At the r²SCAN+D3(BJ) level, ScRhPtSn (I-4m2) shows a computed electronic band gap of 0.00 eV.
At the HSE06 level, Rb4O8I3Cl (#44) shows a computed electronic band gap of 2.05 eV.
At the HSE06 level, a (1 0 0)-oriented AgCd2GaSe4 surface (#121) (15.0 Å thick) shows a computed electronic band gap of 1.58 eV. Experimentally, bulk AgCd2GaSe4 (Pmn21) has a band gap of 1.7 eV (293 K, optical absorption edge).
According to PBEsol, ScInZnSe3 (#11) has a computed electronic band gap of 0.67 eV.
At the HSE06 level, a (101) film of BaCo2N2 (about 8 Å thick (on the ordered crystal's own axes)) shows a computed electronic band gap of 0.00 eV.
According to LDA, a (0 0 1)-oriented PtGeTe surface (#198) (15.6 Å thick) has a computed electronic band gap of 0.00 eV.
At the HSE06 level, a (0 1 0)-oriented VMoO5 surface (#8) (9.3 Å thick) shows a computed electronic band gap of 0.00 eV. Experimentally, bulk VMoO5 (P4/n) has an optical gap of 0.9 eV (direct allowed extrapolation, lower of two edges, photoacoustic spectroscopy).
According to r2SCAN, the (10-10) surface of Y3Rh2PdIn3 (P-62m) (6.5 Å film) has a computed electronic band gap of 0.00 eV.
According to HISS, a (10-10) film of Zr6VGa2 (about 13 Å thick (on the ordered crystal's own axes), with Al for the outermost Ga) has a computed electronic band gap of 0.00 eV.
According to HSE06, ScIrAl2 (Cmcm) has a computed electronic band gap of 0.00 eV.
According to HSE06, a (10-10)-oriented CoIn8 surface (#189) (20.2 Å thick) has a computed electronic band gap of 0.00 eV.
At the TASK level, a (1 1 0)-oriented MgCdSSe surface (#31) (10.8 Å thick) shows a computed electronic band gap of 3.54 eV.
According to HSEsol, MgBe2P2 (#164) has a computed electronic band gap of 1.24 eV.
At the r2SCAN level, a (0 0 1)-oriented Pt3Ge2Si2 surface (#12) (5.0 Å thick) shows a computed electronic band gap of 0.00 eV.
At the PBEsol level, SrO (#194) shows a computed electronic band gap of 2.61 eV. When SrO (NaCl type, Fm-3m) is measured, the band gap is 6.0 eV (approximate).
According to PBEsol, a (100) thin film of BaPtAuBi2 (slab thickness of about 10 Å, indexed in the ordered cell, Bi atoms nearest the surface replaced with As) has a computed electronic band gap of 0.00 eV.
At the HSE06 level, a (1 1 0)-oriented Zr2Co2Sn surface (#65) (3.7 Å thick) shows a computed electronic band gap of 0.00 eV.
At the HISS level, YAgSSe (R-3m) shows a computed electronic band gap of 2.82 eV.
At the LDA level, Tl3PO4 (P63) shows a computed electronic band gap of 2.59 eV.
According to HSEsol, ordered AlP0.5Sb0.5 (#160) has a computed electronic band gap of 0.94 eV.
According to r2SCAN, a (0 0 1)-oriented Cu2In surface (#63) (10.7 Å thick) has a computed electronic band gap of 0.00 eV.
At the HSE06 level, Mg8Au2Cu4AlGa (#10) shows a computed electronic band gap of 0.00 eV.
At the HISS level, a (0 1 0)-oriented Y3Ni2Si2 surface (#71) (10.1 Å thick) shows a computed electronic band gap of 0.00 eV.
According to mBEEF, a (11-20)-oriented TiTa6Nb2 surface (#164) (9.2 Å thick) has a computed electronic band gap of 0.00 eV.